crystal & space group & system & method & remark & result & measured \\
\hline
ordered Sn0.2Si0.8C & I-4m2, no. 119 & +1.5% biaxial strain in the (001) plane, other dimensions held & PBE & doubtful & average electronic part of the relative permittivity 7.723; orientationally averaged refractive index in the long-wavelength limit 2.779 & - \\
V2SSe2 & P-3m1, no. 164 & at 1 GPa & PBE+D3(BJ) & - & length of lattice vector a 3.549 Å; unit-cell parameter c 9.749 Å; calculated density 4.558 g/cm³; average nearest-neighbor distance ⟨d_NN⟩ 2.268 Å; d_min(S–first shell) 2.163 Å; maximum distance from S to its first-shell neighbors 2.163 Å & - \\
Sr2NCl & R-3m, no. 166 & -4.5% biaxial strain in the (0001) plane & PBE & - & calculated lowest direct bandgap 1.857 eV & - \\
Al2BAs3 & P3m1, no. 156 & - & PBE & doubtful: the gap is so narrow that the bands may be inverted & effective mass of electrons 0.10 m₀ & - \\
FeCoPtNi & Pmm2, no. 25 & - & PBEsol & - & mean atomic volume 12 Å³ per atom & - \\
Hf2Ti2NbN5 & R3m & +1% biaxial strain in the (0001) plane & PET-OMat-S (machine-learned potential) & - & mean atomic volume 11 Å³ per atom & - \\
KLaTi2O6 & P4/mmm, no. 123 & -1.2% biaxial strain in the (001) plane & PET-OMat-S+D3(BJ) (machine-learned potential) & - & strain energy per atom 3.648 meV/atom; average in-plane stress (σ_xx + σ_yy)/2 (tensile > 0) -4.159 GPa & - \\
Cd3ZnO4 & Pmm2 & - & SevenNet-l3i5 (machine-learned potential) & - & mean atomic volume 15 Å³ per atom & - \\
tetrataenite (NiFe) & - & +1.5% biaxial strain in the (100) plane & SevenNet-l3i5 (machine-learned potential) & without LO-TO splitting & highest optical phonon frequency at Γ 218 1/cm & - \\
TiTaNbRu3 & Amm2, no. 38 & -2.4% biaxial strain in the (010) plane & LDA & - & average DOS within approximately ±0.2 eV of the Fermi level 0.840 states/eV per atom & - \\
SmMn2Si2 & I4/mmm, no. 139 & - & MACE-MPA-0 (machine-learned potential) & without LO-TO splitting & highest optical phonon frequency at Γ 341 1/cm & - \\
MoO3 & Cmcm & +1% biaxial strain in the (010) plane & rev-vdW-DF2 & - & maximum distance from Mo to its first-shell neighbors 1.679 Å; strain perpendicular to the (010) plane -1.318 % & - \\
marcasite-type RuP2 & Pnnm & +3% uniaxial strain along [100] & LDA & - & lowest zone-center optical phonon frequency (negative if imaginary) 188.6 1/cm & - \\
face-centered cubic Au & - & - & r²SCAN & - & average DOS within approximately ±0.2 eV of the Fermi level 0.272 states/eV per atom; Fermi-surface average of v_F 14.20 10⁵ m/s; G_Hill 20.03 GPa; Young's modulus (Voigt–Reuss–Hill average) 57.61 GPa; single-crystal elastic constant C11 169.6 GPa; single-crystal elastic constant C12 146.4 GPa & shear modulus = 29.27 GPa (single crystal, 0 K, Hill average of measured single-crystal constants), Young's modulus = 80 GPa, C11 = 192.44 GPa (single crystal, 296.5 K), C12 = 162 GPa (cubic, single crystal, 298 K, adiabatic) \\
HfZrTiN3 & P3m1, no. 156 & - & PET-OMat-S (machine-learned potential) & - & single-crystal elastic constant C44 167.8 GPa; Voigt-Reuss-Hill Poisson ratio ν_VRH 0.254; aggregate compressional wave velocity V_P 6.991 km s⁻¹; transverse acoustic velocity v_T in polycrystalline form 4.016 km s⁻¹; Debye temperature from elastic constants 594.0 K & - \\
ordered Zr0.75Ti0.25N & P4/mmm, no. 123 & -0.75% biaxial strain in the (001) plane & PBE & - & strain perpendicular to the (001) plane 0.362 % & - \\
NiF2 & P4_2/mnm, no. 136 & on the lattice of MnF2 & LDA & - & magnetization M 0.0 μB/atom & - \\
Co2ZnO3 & C2/m, no. 12 & spins ferromagnetic & vdW-DF-cx & - & mean atomic volume 9 Å³ per atom & - \\
GaSe & C2/m, no. 12 & - & LDA (VWN) & - & calculated lowest direct bandgap 1.307 eV & GaSe (hexagonal layered): smallest direct gap = 2.2 eV \\
ordered Ge0.8Si0.2 & Imma, no. 74 & - & PET-OMat-S (machine-learned potential) & - & mean atomic volume 23 Å³ per atom & - \\
ScBa2BiO6 & Fm-3m, no. 225 & P4/mmm order with 100% unlike pairs & LDA & doubtful & directional harmonic mean hole mass ⟨1/m_h*⟩⁻¹ 1.132 m₀ & - \\
PbO & - & ultrathin sheet, on the lattice of SnO & PBE & - & electron affinity 1.3 eV & - \\
Hg2ZnTe3 & C2, no. 5 & - & PBE & - & length of lattice vector a 7.519 Å; b-axis length 4.915 Å; unit-cell parameter c 10.36 Å; calculated density 7.390 g/cm³; average nearest-neighbor distance ⟨d_NN⟩ 2.710 Å; ∠(a, c) of the conventional cell 94.31 deg & - \\
Ta3WTiC5 & Imm2, no. 44 & - & PBEsol & - & average DOS within approximately ±0.2 eV of the Fermi level 0.341 states/eV per atom & - \\
ordered Mo0.5W0.5S2 & - & ultrathin sheet, +4.5% uniaxial strain in its plane, at right angles to a shortest lattice vector & LAK & - & directional harmonic mean hole mass ⟨1/m_h*⟩⁻¹ 1.912 m₀ & - \\
CaF2 & Fm-3m, no. 225 & +1% biaxial strain in the (001) plane & WC & - & mean atomic volume 14 Å³ per atom & unstrained CaF2 (Fm-3m): volume = 13.59 Å³/atom (diffraction) \\
ordered Ga0.125Sc0.75Al0.125N & Pmm2, no. 25 & - & PBE & - & mean atomic volume 11 Å³ per atom & - \\
VPtNi & Pmmm, no. 47 & +3% biaxial strain in the (001) plane & r²SCAN & - & calculated energy band gap 0.0 eV & - \\
Cu3PAs & Cmme & - & PET-MAD-S 1.6 (machine-learned potential) & without LO-TO splitting & highest optical phonon frequency at Γ 369 1/cm & - \\
ilmenite CdSnO3 & R-3, no. 148 & -1% biaxial strain in the (0001) plane & PBEsol+D3 & - & mean atomic volume 13 Å³ per atom & - \\
face-centered cubic Pd & - & - & PBEsol & - & average DOS within approximately ±0.2 eV of the Fermi level 2.141 states/eV per atom; Fermi-surface average of v_F 2.955 10⁵ m/s; G_Hill 53.01 GPa; Young's modulus (Voigt–Reuss–Hill average) 146.5 GPa; single-crystal elastic constant C11 246.6 GPa; single-crystal elastic constant C12 186.7 GPa & shear modulus = 48.1 GPa (293 K), Young's modulus = 117 GPa (fcc), C11 = 222.13 GPa (single crystal, 293 K, ultrasonic), C12 = 176 GPa (fcc, 298 K) \\
TaW2Mo & P2/m & - & MACE-MPA-0 (machine-learned potential) & - & formation enthalpy -0.1 eV per atom & - \\